[mBJ] SnGeO4 in Pmn21: theoretical band gap = 2.37 eV
[HSE06@PBE] tetragonal AlGa2P3 (100) surface in I-4m2, 3.9 Å slab: theoretical band gap = 2.81 eV
[PBE] VSi2, thin film exposing the (0001) face, ~11 Å thick, outermost V replaced by Nb (remark: doubtful): theoretical band gap = 0.00 eV
[PBEsol] Al5Co, thin film exposing the (001) face, film thickness ~13 Å, {111}-oriented with respect to the parent cubic axes: theoretical band gap = 0.00 eV
[PBE+D3(BJ)] cubic Ag2O (111) surface in Pn-3m, 10.9 Å slab: theoretical band gap = 0.41 eV [lab value: Ag2O (Pn-3m): band gap = 1.46 eV (p-type)]
[HSE06@PBE] trigonal Ga3AlN4 in P3m1: theoretical band gap = 3.70 eV [lab value: Al0.25Ga0.75N (alloy, amorphous): optical gap = 4.1 eV (film, from transmission cutoff near 300 nm, UV-visible transmission)]
[HSEsol] tetragonal SiS2 (110) surface in I-42d, 7.8 Å slab: theoretical band gap = 3.32 eV
[PBEsol] tetragonal MgPb2SeTe2 in I4mm: theoretical band gap = 0.21 eV
[PBE+D3(BJ)] triclinic Mo3Se2S4 in P1, 2D sheet, 2 monolayers: theoretical band gap = 1.15 eV
[r²SCAN] rhombohedral Fe3RuC4 in R3: theoretical band gap = 0.28 eV
[WC] tetragonal BiNaSeS in I4_1md (remark: doubtful: the k-points may have missed a band edge, or a crossing of bands): theoretical band gap = 0.62 eV
[PBEsol] trigonal Ge3Si (11-20) surface in P3m1, d_slab = 5.9 Å, hydrogen termination: theoretical band gap = 1.93 eV
[r²SCAN] GaAs (110) surface, 12.2 Å slab: theoretical band gap = 1.27 eV [lab value: bulk GaAs (sphalerite, F-43m): band gap = 1.43 eV (at Γ)]
[r²SCAN] 1T-PtSe2, 2D sheet, 4 monolayers: theoretical band gap = 0.00 eV [lab value: PtSe2 (layered 1T, P-3m1): band gap = 0.6 eV (few layers, 2 layers, scanning tunneling spectroscopy)]
[HSE06@PBE] antifluorite Li2O: theoretical band gap = 6.61 eV [lab value: band gap = 8.0 eV]
[LDA] brucite MgH2O2 in P-3m1, 2D sheet, 3 monolayers: theoretical band gap = 3.42 eV
[GW (G0W0@PBE)] rhombohedral GeSe: theoretical band gap = 0.44 eV [lab value: GeSe (orthorhombic): band gap = 1.2 eV (approximate value)]
[HSE06+D3(BJ)-ATM] WSe2, 2D sheet: theoretical band gap = 2.19 eV
[HSE06+D3(BJ)-ATM] rhombohedral In3GaAs4 (11-20) surface in R3m, 8.6 Å slab: theoretical band gap = 1.44 eV [lab value: bulk In3GaAs4 (alloy, F-43m): band gap = 0.57 eV (13 K, photoluminescence)]
[vdW-DF2] thortveitite-type In2Ge2O7: theoretical band gap = 1.83 eV [lab value: band gap = 4.43 eV]
[HSE06@PBE] monoclinic GeBiSbTe4 in P2_1/m, 2D sheet, 1 layer thick: theoretical band gap = 1.24 eV [lab value: bulk GeBiSbTe4 (trigonal, R-3m): band gap = 0.2 eV]
[r²SCAN] monoclinic Ti5HfN6 (100) surface in C2/m, 4.5 Å slab: theoretical band gap = 0.00 eV
[PBEsol] CsCl-type CsH in Pm-3m, (110) surface, 16.3 Å film: theoretical band gap = 2.15 eV [lab value: CsH (Fm-3m): band gap = 4.4 eV (at zero pressure)]
[HSE06] cubic MgCaGe in F-43m: theoretical band gap = 1.10 eV